In experiments on bulk V2O3 (C2/c), the band gap is 0.6 eV (at an unstated temperature). We ran rev-vdW-DF2+U on the (0001) face of corundum divanadium trioxide (9.5 Å thick film) and found that its calculated band gap is 0.0 eV.

We ran GGA-PBEsol on the (100) surface of Cs2S3 (Cmc21) (7.6 Å film) and found that its surface energy is 0.2 J/m2.

We ran rev-vdW-DF2 on WMoO4Br4 (Pm, #6) and found that its lattice constant a is 3.874 Å, its lattice constant b is 8.469 Å, its lattice constant c is 7.628 Å, its density is 4.402 g/cm³, its mean distance to the nearest neighbour is 2.056 Å and its β of the conventional cell is 90.03 °.

As measured, LuS (Fm-3m) has a formation enthalpy of -416.6 kJ/mol (powder, 298 K, Knudsen effusion mass spectrometry with Gibbs-Duhem integration). When rock-salt LuS (Fm-3m) is calculated with PBE+D3(BJ), the formation energy is -2.1 eV/atom.

When a sheet of PbSO3 is calculated with GGA-PBEsol, the formation energy is -1.3 eV/atom.

When HfZrTiN3 (Imm2, #44) is calculated with GGA-PBEsol, the density of states within about 0.2 eV of the Fermi level is 0.376 states/eV per atom.

We ran GGA-PBEsol on the (10-10) face of In6As3SbP2 (P31m, #157) (19.3 Å thick film) and found that its calculated band gap is 0.5 eV.

As measured, Bi3Se4 (R-3m) has a volume of 29.67 Å³/atom (diffraction). We ran r²SCAN+D4 on Bi3Se4 (R-3m) and found that its volume is 29 Å³/atom.

When the (10-10) face of Mg5In (P-62m, #189) (9.6 Å thick film) is calculated with r²SCAN (remark: doubtful: it includes the strain energy of another functional's geometry), the surface energy is 0.8 J/m2.

We ran PBE+D3(BJ) on substitutional Bi on the Se site (Bi_Se) in Mo2S2SeTe (P3m1, #156) (1 in every 4 substituted) (remark: doubtful) and found that its net spin moment of the cell is 0.369 μB and its largest spin moment on one atom is 0.047 μB.

When substitutional Ta on the Nb site (Ta_Nb) (next to 2 C and 4 N) in Ti3Nb2CN4 (Cm, #8) (16.7% Ta-doped) is calculated with r²SCAN+SOC, the density of states within about 0.4 eV of the Fermi level is 0.387 states/eV per atom.

We ran GGA-PBE on substitutional F on the O site (F_O) in Zn4SO3 (P-43m, #215) (1 in every 12 substituted) (remark: doubtful) and found that its substitution energy is -0.5 eV.

We ran GGA-PBE on S substituting for F in Cs2NaYF6 (Fm-3m) (16.7% S) and found that its mean distance from the doped site to its 2 nearest neighbours is 2.769 Å and its change in volume per atom is 13.01 %.

We ran GGA-PBE on Cd3Mg3Zn2S5Se3 (Cm, #8) and found that its volume is 25 Å³/atom.

We ran GGA-PBE on As substituting for S (site 1 of 2) in Pt4S2Se5Te (Cm) (25% As) (remark: doubtful: the average over energy may be far from the value at the Fermi level itself, and can even change the other way) and found that its density of states within about 0.4 eV of the Fermi level is 0.249 states/eV per atom.

We ran GGA-PBEsol on Zr3RhCu2 (Cmmm, #65) and found that its volume is 17 Å³/atom.

We ran HSE06@PBE on the (100) face of hafnium zirconate (Pmmn, #59) (8.9 Å thick film) and found that its ionization potential is 6.3 eV.

When WIrO4 (Cmmm, #65) is calculated with r²SCAN, the density of states within about 0.2 eV of the Fermi level is 0.249 states/eV per atom.

We ran MACE-MPA-0+D3(BJ) (machine-learned potential) on Al4As3PO16 (I-4, #82) and found that its shear modulus (Hill average) is 18.55 GPa, its Young's modulus (Hill average) is 42.47 GPa, its elastic constant C11 is 36.98 GPa, its elastic constant C12 is 1.45 GPa, its elastic constant C13 is 15.67 GPa and its elastic constant C33 is 49.41 GPa.

We ran r²SCAN on Nb substituting for Hf (next to 2 S, 2 Se and 2 Te) in a sheet of Hf2SSe2Te (25% Nb) and found that its density of states within about 0.4 eV of the Fermi level is 0.346 states/eV per atom.

When the (0001) face of A-type dicerium trioxide (5.9 Å thick film) is calculated with r²SCAN (remark: doubtful: it includes the strain energy of another functional's geometry), the surface energy is 0.8 J/m2.

When a nanosheet of diantimony tritelluride (R-3m, #166) (2-layer-thick film) is calculated with revPBE+D3, the electron effective mass is 0.09 m_e.

We ran GGA-PBEsol on the (110) surface of zinc-blende InSb (F-43m) (6.9 Å film) and found that its surface energy is 0.5 J/m2.

In the lab, YRh2Ge2 (I4/mmm) shows a volume of 17.18 Å³/atom (diffraction). We ran r²SCAN+rVV10 on YRh2Ge2 (I4/mmm, #139) and found that its volume is 17 Å³/atom.

We ran GGA-PBEsol on HfZrS4 (P2_1/m, #11) and found that its volume is 19 Å³/atom.

When the (11-20) surface of LiGeSi (R3m) (7.7 Å film) is calculated with r²SCAN+D3(BJ)-ATM, the density of states within about 0.2 eV of the Fermi level is 0.188 states/eV per atom.

Experimentally, HfO2 (phase not stated) has a formation enthalpy of -271.1 kcal/mol (298 K). When rutile HfO2 (P42/mnm) is calculated with r²SCAN, the formation energy is -3.9 eV/atom.

We ran GGA-PBEsol on substitutional Hg on the Cd site (Hg_Cd) in Ag5CdSn2 (Pmm2, #25) (1 in every 4 substituted) and found that its density of states within about 0.4 eV of the Fermi level is 0.277 states/eV per atom.

We ran MACE-MPA-0 (machine-learned potential) on the (010) face of La2CdSi (Amm2, #38) (6.8 Å thick film) and found that its surface energy is 0.8 J/m2.

We ran GGA-PBE on aluminium trifluoride (Pm-3m, #221) and found that its lattice constant a is 3.648 Å.

We ran HSE06@PBE on the (001) surface of Na2S (Pnma) (4.2 Å film) and found that its electron affinity is 1.3 eV.

We ran GGA-PBEsol on the (110) face of tetragonal molybdenum monoboride (4.4 Å thick film) and found that its surface energy is 3.0 J/m2.